Computed values

[r2SCAN+rVV10] SrPt (space group Cmcm): net magnetic moment = 0.00 μB/atom
[r2SCAN+D4] LaBi2O4I (space group P4/mmm): net magnetic moment = 0.00 μB/atom
[r2SCAN] Li3AgCl4 (space group Cmmm): net magnetic moment = 0.00 μB/atom
[r2SCAN] BaTh3Ag2Ge4 (space group R-3m): net magnetic moment = 0.00 μB/atom
[HSE06] chalcopyrite-type CuPN2: net magnetic moment = 0.00 μB/atom
[r2SCAN+rVV10] D022 TaPd3 (space group I4/mmm): net magnetic moment = 0.00 μB/atom
[optB86b-vdW] KLiO (space group Cmce): net magnetic moment = 0.00 μB/atom
[HSE06+D3] 12R-PbI2 (space group R-3m): net magnetic moment = 0.00 μB/atom
[r2SCAN] LiBa2LuSi2 (space group P-4m2): net magnetic moment = 0.00 μB/atom
[r2SCAN] NaRa3SbO6 (space group Cmcm): net magnetic moment = 0.00 μB/atom
[PBE] LaGa2 (space group P6/mmm): net magnetic moment = 0.00 μB/atom
[HSE06+D3] SbOF3 (space group Cmc2_1): net magnetic moment = 0.00 μB/atom
[r2SCAN+U] cubic perovskite SrFeO3 (space group Pm-3m): net magnetic moment = 0.80 μB/atom; vs measured: saturation moment per atom 0.7 μB (in a saturating field, 4 K, pulsed-field magnetization along [111])
[r2SCAN] ZnAc2O4 (space group I4/mmm): net magnetic moment = 0.00 μB/atom
[r2SCAN] LaPd2In (space group P6_3/mmc): net magnetic moment = 0.00 μB/atom
[r2SCAN+rVV10] PbHfF8 (space group P4/mmm): net magnetic moment = 0.00 μB/atom